PBE gives rock-salt YAs (Fm-3m) an average volume per atom of 24.7 Å³ per atom. Measurements on YAs (Fm-3m) find a volume of 24.21 Å³/atom (diffraction).
PBE+D3(BJ) predicts that Pt2SSe3 (P3m1) (-1.2% uniaxial strain along [11-20]) has an average volume per atom of 19.1 Å³ per atom.
PBE predicts that Al10TiNb (#149) has an average volume per atom of 16.3 Å³ per atom.
optB86b-vdW gives WRbO3 (#221) an average volume per atom of 12.6 Å³ per atom.